Computed values

Formula & Symmetry & System & Functional & Result & measured \\
\hline
UNCl (uranium nitride chloride) & P4/nmm & selenium at the chlorine position (SeCl), 25% Se doping & PBEsol & a 3.805 Å; lattice constant c 6.923 Å; doped-site bond distance d$_{avg}$, averaged over the 13 nearest neighbours 3.163 Å; per-atom volume change ΔV/V$_{0}$ -1.194 % & - \\
Os$_{2}$U & P6$_{3}$/mmc & lanthanum at the uranium position (LaU), 25% La doping & PBEsol & a 5.377 Å; lattice constant c 8.341 Å; average distance from the dopant atom to the nearest neighboring atom 2.912 Å; per-atom volume change ΔV/V$_{0}$ 2.091 % & - \\
ZnFe$_{4}$W & F$\bar{4}$3m & - & r2SCAN & a 6.692 Å & - \\
MgNa$_{4}$Ge$_{2}$Se$_{6}$ & C2 & potassium at the sodium position (KNa) (site 4 of 4), substitution level 1/8 & r2SCAN & a 7.838 Å; b-axis length 12.10 Å; lattice constant c 7.104 Å; doped-site bond distance d$_{avg}$, averaged over the 6 nearest neighbours 3.192 Å; per-atom volume change ΔV/V$_{0}$ 2.570 % & - \\
Pd$_{4}$ScLa$_{2}$Sb$_{3}$ & C222 & strontium at the lanthanum position (SrLa), substitution level 1/6 & r2SCAN & a 6.334 Å; b-axis length 6.336 Å; lattice constant c 11.34 Å; doped-site bond distance d$_{avg}$, averaged over the 17 nearest neighbours 3.573 Å; per-atom volume change ΔV/V$_{0}$ 0.233 % & - \\
PtCeBa$_{2}$O$_{6}$ & Fm$\bar{3}$m & potassium at the barium position (KBa), substitution level 1/6 & r2SCAN & a 8.417 Å; doped-site bond distance d$_{avg}$, averaged over the 12 nearest neighbours 3.010 Å; per-atom volume change ΔV/V$_{0}$ -0.726 % & - \\
NpIr2 & Fd-3m & Zr substituting for Np, 1 in 8 & PBEsol & a 7.434 Å; doped-site bond distance d$_{avg}$, averaged over the 16 nearest neighbours 3.111 Å; per-atom volume change ΔV/V$_{0}$ -0.756 % & - \\
HfZrMoZn & P4mm & - & r2SCAN & a 3.389 Å; lattice constant c 6.408 Å & - \\
Zn2Sn2AsSb3 & C2 & Pb substituting for Sn, 1 in 8 & r2SCAN & a 13.88 Å; b-axis length 6.231 Å; lattice constant c 6.218 Å; doped-site bond distance d$_{avg}$, averaged over the 4 nearest neighbours 2.858 Å; per-atom volume change ΔV/V$_{0}$ 0.710 % & - \\
Al$_{4}$Cu$_{2}$Ag & I4mm & - & PBEsol & a 2.779 Å; lattice constant c 26.47 Å; crystallographic density D$_{x}$ 5.570 g/cm³; average nearest-neighbor distance 2.635 Å; minimum interatomic distance 2.554 Å & - \\
MoSi2-type Au2Al & I4/mmm & Li substituting for Al, 1 in 9 & r2SCAN & a 3.287 Å; lattice constant c 9.052 Å; doped-site bond distance d$_{avg}$, averaged over the 14 nearest neighbours 2.917 Å; per-atom volume change ΔV/V$_{0}$ -0.482 % & - \\
AgCNS & Pnnm & Cu substituting for Ag, 1 in 8 & HSE06 & a 7.170 Å; b-axis length 11.45 Å; lattice constant c 4.212 Å; average distance from the dopant atom to the nearest neighboring atom 1.935 Å; per-atom volume change ΔV/V$_{0}$ -1.938 % & - \\
Bi$_{2}$BaO$_{6}$ & P$\bar{3}$1m & - & r2SCAN & a 5.619 Å; lattice constant c 5.770 Å; crystallographic density D$_{x}$ 6.855 g/cm³; average nearest-neighbor distance 2.188 Å; average distance from Ba to its 6 nearest neighbors 2.727 Å & a = 5.575, c = 5.738 Å (synchrotron powder XRD) \\
HfGa2-type Al$_{2}$Ti & - & magnesium at the titanium position (MgTi), 25% Mg doping & r2SCAN & a 3.965 Å; lattice constant c 24.58 Å; doped-site bond distance d$_{avg}$, averaged over the 12 nearest neighbours 2.873 Å; per-atom volume change ΔV/V$_{0}$ 2.547 % & - \\
PbO$_{2}$ (plumbic oxide) & Pnnm & fluorine at the oxygen position (FO), substitution level 1/16 & PBEsol & a 5.017 Å; b-axis length 5.019 Å; lattice constant c 3.443 Å; doped-site bond distance d$_{avg}$, averaged over the 3 nearest neighbours 2.345 Å; per-atom volume change ΔV/V$_{0}$ 1.866 % & - \\
SnZr$_{3}$O$_{8}$ & P$\bar{4}$3m & indium at the zirconium position (InZr), substitution level 1/12 & r2SCAN & a 5.147 Å; doped-site bond distance d$_{avg}$, averaged over the 8 nearest neighbours 2.300 Å; per-atom volume change ΔV/V$_{0}$ 1.088 % & - \\
palmierite-type strontium orthovanadate & - & cerium at the vanadium position (Ce$_{V}$), substitution level 1/4 & PBEsol & a 5.645 Å; lattice constant c 20.58 Å; doped-site bond distance d$_{avg}$, averaged over the 4 nearest neighbours 2.014 Å; per-atom volume change ΔV/V$_{0}$ 5.012 % & - \\
Mn$_{3}$N$_{2}$ (trimanganese dinitride) & I4/mmm & beryllium at the manganese position (BeMn) (5-fold site), substitution level 1/24 & PBEsol & a 2.801 Å; lattice constant c 11.56 Å; doped-site bond distance d$_{avg}$, averaged over the 5 nearest neighbours 1.936 Å; per-atom volume change ΔV/V$_{0}$ -1.004 % & - \\
PtTe & R$\bar{3}$m & - & r²SCAN+D3(BJ) & a 3.954 Å; lattice constant c 20.22 Å & a = 3.953, c = 19.794 Å (single crystal, 200 K, single-crystal X-ray diffraction) \\
Ga$_{3}$Mg$_{6}$Ba$_{2}$ & P31m & - & PBEsol & a 8.606 Å; lattice constant c 4.584 Å & - \\
YGaGe & P3m1 & - & r2SCAN & a 4.103 Å; lattice constant c 4.326 Å; crystallographic density D$_{x}$ 6.089 g/cm³; average nearest-neighbor distance 2.640 Å; minimum interatomic distance 2.488 Å & - \\
Al$_{2}$Ga$_{2}$In$_{3}$As$_{7}$ & I$\bar{4}$m2 & mercury at the aluminum position (HgAl), substitution level 1/4 & r2SCAN & a 4.143 Å; lattice constant c 41.58 Å; doped-site bond distance d$_{avg}$, averaged over the 4 nearest neighbours 2.624 Å; per-atom volume change ΔV/V$_{0}$ 1.431 % & - \\
Bi$_{2}$InCu$_{2}$Se$_{2}$O$_{4}$ & I4/mmm & - & rVV10 & a 3.878 Å; lattice constant c 25.10 Å & - \\
Ni$_{5}$Co$_{3}$Ru$_{2}$ & P3m1 & platinum at the nickel position (PtNi) (site 4 of 5), 20% Pt doping & PBEsol & a 2.583 Å; lattice constant c 20.29 Å; doped-site bond distance d$_{avg}$, averaged over the 12 nearest neighbours 2.643 Å; per-atom volume change ΔV/V$_{0}$ 4.913 % & - \\
Nb3Ir & Pm-3n & Cr substituting for Nb, 1 in 24 & PBEsol & a 5.094 Å; doped-site bond distance d$_{avg}$, averaged over the 14 nearest neighbours 2.931 Å; per-atom volume change ΔV/V$_{0}$ -1.042 % & - \\
HfMnF$_{6}$ & Fm$\bar{3}$m & - & r2SCAN & a 8.207 Å & - \\
Ni$_{7}$GeSb$_{2}$P$_{2}$ & I4/mmm & indium at the germanium position (InGe), substitution level 1/4 & r2SCAN & a 3.581 Å; lattice constant c 27.33 Å; doped-site bond distance d$_{avg}$, averaged over the 12 nearest neighbours 2.605 Å; per-atom volume change ΔV/V$_{0}$ 1.020 % & - \\
GaNiPt$_{4}$ & Cmmm & - & r2SCAN & a 3.933 Å; b-axis length 11.17 Å; lattice constant c 3.903 Å; crystallographic density D$_{x}$ 17.60 g/cm³; average nearest-neighbor distance 2.622 Å; minimum interatomic distance 2.618 Å & - \\
Ta7Mo & Pmmm & - & r2SCAN & a 3.278 Å; b-axis length 4.658 Å; lattice constant c 9.275 Å & - \\
CaMgSc4O8 & R3m & Ba substituting for Ca, 1 in 4 & r2SCAN & a 6.285 Å; lattice constant c 15.79 Å; doped-site bond distance d$_{avg}$, averaged over the 6 nearest neighbours 2.495 Å; per-atom volume change ΔV/V$_{0}$ 2.324 % & - \\
GaCo$_{3}$Hf$_{3}$ & Cmcm & - & r2SCAN & a 3.952 Å; b-axis length 9.082 Å; lattice constant c 12.06 Å & - \\
InBi$_{3}$Se$_{6}$ & P2$_{1}$/m & - & r2SCAN & a 12.52 Å; b-axis length 4.163 Å; lattice constant c 12.74 Å & - \\